Calculated properties

With MACE-MPA-0 (machine-learned potential), we obtain for MgTiO<sub>3</sub> (P4mm, tetragonal) a volume of 13.1 Å³/atom. Experimentally, MgTiO3 (R-3) has a volume of 10.25 Å³/atom (diffraction).
Calculations on NaSrIn<sub>3</sub>P<sub>4</sub> (P-43m, cubic) ((001) in-plane biaxial strain of +2%) with PET-OMAD-S+D3(BJ) (machine-learned potential) yield a volume of 26.7 Å³/atom.
With PBEsol, we obtain for Ba<sub>2</sub>ZrSnO<sub>6</sub> (P4/mmm, tetragonal) (P4/mmm configuration, 67% heteroatomic pairs) a volume of 14.4 Å³/atom.
Calculations on BaSrFeH<sub>6</sub> (F-43m, cubic) with PBE yield a volume of 12.7 Å³/atom.